With HSEsol, we obtain for Hg4MgS3Te2 (R3m, rhombohedral) a theoretical E_gap of 0.00 eV.
With HSE06, we obtain for SnCaSe2 (P4/mmm, tetragonal) a theoretical E_gap of 0.00 eV.
With vdW-DF2, we obtain for Cu4ZrIn (F-43m, cubic) a theoretical E_gap of 0.00 eV.
With HSE06, we obtain for Sr4S2BrCl3 (Cm, monoclinic) a theoretical E_gap of 4.85 eV.
With r2SCAN+D3(BJ), we obtain for cinnabar (HgS) (P3221) (+1.5% uniaxial strain along [0001], other dimensions held) a theoretical E_gap of 1.73 eV. Experiment gives unstrained HgS (P3121) a band gap of 2.1 eV (red form).
Calculations on Ag2CuMg4 (R-3m, rhombohedral) with HSEsol+SOC yield a theoretical E_gap of 0.00 eV.
With DD-PBE0, we obtain for tetragonal germanium disulfide (I-42d, tetragonal) a theoretical E_gap of 3.67 eV. In experiments on GeS2 (phase not stated), the band gap is 3.4 eV.
With LDA (VWN), we obtain for ordered Ba0.5Ca0.5S (R-3m, rhombohedral) a theoretical E_gap of 1.93 eV.
Calculations on TlAcTe2 (R-3m, rhombohedral) with r2SCAN+rVV10 yield a theoretical E_gap of 1.63 eV.
With SCAN, we obtain for Co3SiAl2 (P4/mmm) a theoretical E_gap of 0.00 eV.
Calculations on RuHfSi (Pnma, orthorhombic) with LDA yield a theoretical E_gap of 0.00 eV.
Calculations on Al2RhFe (P4/mmm, tetragonal) with HSE06 yield a theoretical E_gap of 0.00 eV.
With HSE06, we obtain for AlAuTe2 (I-42d, tetragonal) a theoretical E_gap of 1.15 eV.
Calculations on ordered AlAs0.5Sb0.5 (Pmn2_1, orthorhombic) with r2SCAN+D3(BJ) yield a theoretical E_gap of 1.09 eV.
Calculations on Mg2Cd2HgTe5 (Imm2) (+1.6% biaxial strain in the (100) plane, other dimensions held) with ωB97X (remark: doubtful: the k-mesh, or the interpolation on it, may be too coarse) yield a theoretical E_gap of 6.14 eV.
With optB86b-vdW, we obtain for Ni2CuY3 (P4/mmm, tetragonal) a theoretical E_gap of 0.00 eV.
Calculations on LuPdCuSn (F-43m) with HSE06 yield a theoretical E_gap of 0.00 eV.
With HSE06, we obtain for ordered Sc0.625In0.375N (R-3m, rhombohedral) a theoretical E_gap of 2.20 eV.
Calculations on Ir3Mg (Imm2, orthorhombic) (-0.75% (001) biaxial strain) with MS-B86bl yield a theoretical E_gap of 0.00 eV.
Calculations on Ga2S3 (Cmc21) with rVV10 yield a theoretical E_gap of 1.15 eV. As measured, Ga2S3 (α) has a band gap of 3.42 eV (77 K, transmission and reflectivity).
Calculations on Mo3WO12 (P1) with HSE06 yield a theoretical E_gap of 2.85 eV.
With QSGW, we obtain for BiGaMg2O6 (R3, rhombohedral) a theoretical E_gap of 3.89 eV.
Calculations on Sn2CdBaTe4 (P2/m, monoclinic) (constrained to the BaSrSn2Te4 lattice) with HISS+SOC (remark: doubtful: so small a gap may close between the k-points) yield a theoretical E_gap of 0.02 eV.
Calculations on MnSi2 (manganese disilicide) (P4/mmm, tetragonal) with MS2 yield a theoretical E_gap of 0.00 eV.
With DSH, we obtain for AgAlSe2 (silver aluminum selenide) (P3m1, trigonal) a theoretical E_gap of 2.10 eV. In experiments on AgAlSe2 (I-42d), the band gap is 2.55 eV.
Calculations on AlCd2AuSe4 (I-42m, tetragonal) (constrained to the AgCd2AlSe4 lattice) with MN15 yield a theoretical E_gap of 2.51 eV.
With TASK, we obtain for BaAgP (P-6m2) (-4.5% uniaxial strain along [0001]) a theoretical E_gap of 0.79 eV.
Calculations on Ga2InNSb2 (Cm, monoclinic) with HSE06 yield a theoretical E_gap of 0.00 eV.
With r2SCAN, we obtain for Al3InN2As2 (Cm, monoclinic) (constrained to the GaAl3N2As2 lattice) a theoretical E_gap of 0.00 eV.
Calculations on Al4InPAs4 (R3m, rhombohedral) (+1% (0001) biaxial strain) with mBEEF yield a theoretical E_gap of 1.46 eV.
Calculations on ordered Co2Si0.5Ge0.5 (P4/mmm, tetragonal) with LDA yield a theoretical E_gap of 0.00 eV.
Calculations on Ca2AuNi2 (Immm) (on the lattice of Ca2RhNi2) with TM yield a theoretical E_gap of 0.00 eV.